Calculations on Mn2Co5Ir13 (P4/mmm) with r2SCAN yield a net magnetic moment μ of 0.00 μB/atom. With r2SCANh, we obtain for Pb2Lu5Ta17O54 (P1) a volume of 12.2 Å3/atom. Calculations on orthorhombic MnNi2Pt3 (1 1 3) (Pmmm, #47) with r2SCAN yield an E_vac − E_F of 4.97 eV. With r2SCANh, we obtain for orthorhombic Ca7Zn8NiO16 (Pmn21, #31) (no spin) a volume of 11.7 Å3/atom. Calculations on orthorhombic EuMg11Si12O36 (Pmm2, #25) with r2SCAN (remark: the magnetic order is undecided) yield a net magnetic moment μ of 0.12 μB/atom. With HSE06, we obtain for monoclinic Y3InSe5 (P21/m, #11) a calculated smallest direct gap of 1.56 eV. With r2SCAN+rVV10, we obtain for trigonal LuAl3Te6 (3-1-21) (P-31c, #163) a specific surface energy of 0.35 J m⁻². With HSE06, we obtain for triclinic CaAsOF5 (P1, #1) a calculated smallest direct gap of 5.73 eV. With r2SCAN, we obtain for monoclinic Nd2MgSiO6 (P21/c, #14) (remark: 4f moments left out) a net magnetic moment μ of 0.00 μB/atom. With HSE06, we obtain for tetragonal Be4ThO6 (I-42m, #121) a calculated electronic band gap of 5.53 eV. With r2SCAN, we obtain for tetragonal K2AgSbO4 (1 1 0) (P4/mmm, #123) (remark: may be polar) a specific surface energy of 1.17 J m⁻². With r2SCAN+U, we obtain for Co7GeF16 (Pm) a heat of formation of -2.30 eV atom⁻¹. Calculations on monoclinic CuCdAlTe3 (Cm, #8) with r2SCAN+rVV10 yield a mass density of 5.52 g/cm^3, an energy relative to competing phases of 16 meV atom⁻¹ and an atomization energy per atom of 3.21 eV atom⁻¹. Calculations on monoclinic SrH2Te2O8 (C2/c, #15) with r2SCAN yield a mass density of 4.45 g/cm^3, an energy relative to competing phases of 52 meV atom⁻¹ and an atomization energy per atom of 3.99 eV atom⁻¹. With r2SCAN, we obtain for orthorhombic Zr2(CN2)N2 (Immm, #71) a K_0 of 137 GPa. Calculations on hexagonal AsN (P63mc, #186) with r2SCAN+rVV10 yield a volume of 16.9 Å3/atom. Calculations on triclinic CsKIn2Sb2Te2 (P-1, #2) with r2SCAN+rVV10 yield a heat of formation of -0.66 eV atom⁻¹. With r2SCAN, we obtain for hexagonal Ta4CN3 (P-6m2, #187) a K_0 of 343 GPa. Calculations on CuMoO3 (P-1) with r2SCAN+U yield a largest site-resolved magnetic moment of 0.97 μ_B and a saturation magnetisation μ_0M_s of 0.20 T. With r2SCAN, we obtain for orthorhombic SrSm3Si4 (Cmcm, #63) a K_0 of 75 GPa. Calculations on Fe3Al2Si4 (Cmcm) with r2SCAN yield a volume of 12.2 Å3/atom. As measured, Fe3Al2Si4 (Cmcm) has a volume of 12.81 Å³/atom (293 K, diffraction). Calculations on the (0001) surface of Ti3Mo2Ru2 (R-3m) with r2SCAN yield a specific surface energy of 2.80 J m⁻². Calculations on LiBiCuSbS4 (Pmn21) with r2SCAN+D4 yield a modulus of elasticity in shear of 21 GPa and a Young modulus of 54 GPa. With r2SCAN, we obtain for monoclinic Li4Sc3Zr7Ir8Cu3Sn6Sb4 (Pm, #6) a K_0 of 137 GPa. With r2SCAN, we obtain for monoclinic SrCaY2Sc4Ga2Si2S4 (P21/m, #11) (remark: the magnetic order is undecided) a net magnetic moment μ of 0.01 μB/atom. With r2SCAN, we obtain for rhombohedral KSr3SbO6 (R-3c, #167) (elements: metals) an energy cost of the most favourable interchange of two atoms of different species of 0.49 eV. With r2SCAN, we obtain for Hf2Se (P63/mmc) a degree of elongation of the equilibrium particle shape of 1, a Wulff shape flatness of 1.17, a Wulff area ratio A_{hkl}/A_total for the dominant form of 30 %, an average surface energy γ_avg of the Wulff particle of 1.55 J m⁻², a formation energy ΔE_f for a 5 nm crystallite of -0.675 eV atom⁻¹ and a Wadell sphericity of the Wulff polyhedron of 0.94. With r2SCAN, we obtain for hexagonal TmPtAs (10-12) (P-6m2, #187) a specific surface energy of 1.20 J m⁻². With r2SCAN+rVV10, we obtain for hexagonal K2Se2 (P-62m, #189) a K_0 of 19 GPa. Calculations on Lu5Si9N17 (P-42m) with r2SCAN yield a mass density of 5.96 g/cm^3, an energy relative to competing phases of 76 meV atom⁻¹ and an atomization energy per atom of 6.14 eV atom⁻¹. With r2SCAN, we obtain for Ta2CS (P63/mmc) a modulus of elasticity in shear of 94 GPa and a Young modulus of 244 GPa. With r2SCAN+rVV10, we obtain for tetragonal Ge2Se3S (1 1 2) (I41/acd, #142) a VBM depth below vacuum (semi-local functional) of 5.98 eV and a semilocal EA of 4.35 eV.